DFT results

[DFT-HSE06] Au4Ag3 (space group Immm): formation enthalpy = -0.06 eV/atom
[DFT-HSE06] SrGaSiH (space group P3m1) (remark: doubtful: two programs disagree under PBEsol): average nearest-neighbor distance ⟨d_NN⟩ = 2.107 Å, shortest bond length from Ga to its first coordination sphere = 1.754 Å, longest Ga bond length in the first coordination shell = 1.754 Å
[DFT-PBEsol] CrNi₆Sb (space group P4/mmm), uniaxially strained by +1.6% along [110], zero transverse strain: density of states N(E) averaged over approximately E_F ± 0.2 eV = 1.038 states/eV per atom, spin polarization near E_F = 52.56 %, maximum spin magnetic moment on a single atom = 2.001 Bohr magnetons, strain energy E_s = 2.990 meV per atom, uniaxial stress (+ tensile, − compressive) = 4.977 GPa
[HSE06+D3] COS (space group R3m), (101̄0) in-plane biaxial strain of -1%: cell parameter along the c axis = 5.825 Å, mass density = 1.473 g/cc, average nearest-neighbor distance ⟨d_NN⟩ = 1.290 Å, shortest bond length from S to its first coordination sphere = 1.546 Å, longest S bond length in the first coordination shell = 1.546 Å; vs experimental value: unstrained COS (F0_2, R3m): a = 6.21, c = 5.87 Å (below 135 K)
[GLLB-SC] Ga₃BP₄ (space group I4̄2m), Fmm2 ordered phase: calculated energy band gap = 1.93 eV
[MACE-MPA-0 (machine-learned potential)] Pd₂AuNiSn₄ (space group P3̄m1): elastic stiffness coefficient c44 = 40.93 GPa, isotropic Poisson ratio (VRH) = 0.356, longitudinal wave speed c_L in a polycrystal = 3.617 km/s, transverse acoustic velocity v_T in polycrystalline form = 1.712 km/s, Debye temperature from elastic constants = 209.1 K
[HSE03] MnIn₂S₂Se₂ (space group C2), ↑↑↓: calculated energy band gap = 1.82 eV
[DFT-r2SCAN] L21 Co₂FeAl: density of states N(E) averaged over approximately E_F ± 0.2 eV = 0.381 states/eV per atom, mean Fermi speed = 4.926 10⁵ m/s, spin polarization near E_F = -9.44 %, maximum spin magnetic moment on a single atom = 3.058 Bohr magnetons; vs experimental value: CoFe0.5Al0.5 (Pm-3m): ordered moment = 2.68 μB (film, 10 nm, for Fe, 300 K, XMCD sum rules)
[DFT-PBEsol] Ta₅Mn₄Co (space group P4/mmm) (remark: without LO-TO splitting): ω_max(Γ) = 289 cm^-1
[DFT-PBEsol] Pb₃GeS₃Se (space group R3m), lattice fixed to that of Pb₃SnS₃Se: calculated energy band gap = 0.30 eV
[SevenNet-l3i5 (machine-learned potential)] YGeTaO6 (space group P-31c), on the lattice of YTiTaO6: bulk modulus = 140 GPa
[DFT-HSE06] TaMoSi₂C₄ (space group P3m1), P3m1 configuration, 30% heteroatomic pairs (remark: doubtful: it includes the strain energy of another functional's geometry): formation enthalpy = 0.18 eV/atom
[HSE06@PBE] NaInO₂ (space group R3̄m): calculated energy band gap = 3.48 eV; vs experimental value: band gap = 3.9 eV (powder)
[optPBE-vdW] W₅Co₂Ni₅ (space group C2/m): calculated energy band gap = 0.00 eV
[DFT-r2SCAN] K2TeCl4Br2 (space group I4/mmm): average volume per atom = 30.9 Å³ per atom
[DFT-PBEsol] Mn₃N₂ (space group I4/mmm), (001) in-plane biaxial strain of +1% (remark: not the ground state): out-of-plane strain normal to (001) = -0.656 %
[DFT-r2SCAN] ordered In₀.₆₂₅Al₀.₃₇₅P₀.₅Sb₀.₅ (space group R3m): average volume per atom = 28.1 Å³ per atom
[DFT-PBEsol] SiO2 (space group P6322), -2.4% uniaxial strain along [11-20] (remark: doubtful: the cells may differ in a second way, such as a distortion that only some of them made, so their differences needn't come from the stated change): hole eff. mass (directional harmonic avg.) = 1.981 m_0, strain energy E_s = 0.809 meV per atom, uniaxial stress (+ tensile, − compressive) = -0.831 GPa
[SevenNet-0 (machine-learned potential)] Na2ThSb2 (space group P-3m1), +0.75% shear strain between [1-100] and [11-20]: strain energy E_s = 0.072 meV per atom, shear stress τ = 0.096 GPa
[TASK] CoAl7 (space group Fm-3m): density of states N(E) averaged over approximately E_F ± 0.2 eV = 0.416 states/eV per atom
[BLYP] Ta₆PtAl (space group Pm3̄): density of states N(E) averaged over approximately E_F ± 0.2 eV = 1.285 states/eV per atom
[PET-OMat-S (machine-learned potential)] V₅Te₄ (space group I4/m): average volume per atom = 20.8 Å³ per atom
[GW (G0W0@r2SCAN)] W3MoO12 (space group I4mm), +2.4% uniaxial strain along [100]: absorption edge at α = 10 μm⁻¹ = 2.222 eV, reflectance at 589 nm = 26.18 %, real part of the complex refractive index at 589 nm = 3.053, real part of the complex refractive index at 193 nm = 1.210, imaginary part of the refractive index at 193 nm = 1.143
[PET-OMAD-S (machine-learned potential)] Ga₂InAs₂Sb (space group P3m1): elastic stiffness coefficient c44 = 23.72 GPa, isotropic Poisson ratio (VRH) = 0.286, estimated Vickers hardness (empirical correlation) = 3.988 GPa, longitudinal wave speed c_L in a polycrystal = 4.001 km/s, transverse acoustic velocity v_T in polycrystalline form = 2.191 km/s, Debye temperature from elastic constants = 244.1 K